First-principles data

compound & space group & method & calculated band gap [eV] & measured \\
\hline
CsAgCl2 & I4/mcm & HSE06 & 3.4 & CsAgCl2 (Cmcm): optical gap 4.17 eV (powder, UV-vis spectrum) \\
UO$_{2}$Cl$_{2}$ & R$\bar{3}$, no. 148 & r2SCAN+U & 2.9 & - \\
NaAgS & P4/nmm & r2SCAN & 0.8 & - \\
LiHgPO4 & P-421m & r2SCAN+rVV10 & 2.5 & - \\